Q: What does GGA-PBE give for tantalum phosphide [P-6m2] (-0.75% equibiaxial strain in (11-20))?
A: The theoretical band gap is 0.00 eV.
As measured, unstrained TaP (I41md) has a band gap of 0 eV (metallic, no gap).

Q: What does GGA-PBE give for AlCd2Ni [Pm] (remark: doubtful: it includes the strain energy of another functional's geometry)?
A: The formation energy is -0.06 eV per atom.

Task: estimate the PET-OMAD-S (machine-learned potential) result for Si5Ge2Sn3 [R3m] (remark: without LO-TO splitting).
Answer: highest zone-center phonon frequency 465 cm⁻¹

Q: What does GGA-PBEsol give for Hf2ZrTiO8 [P-42m]?
A: The volume is 10.6 Å³ per atom.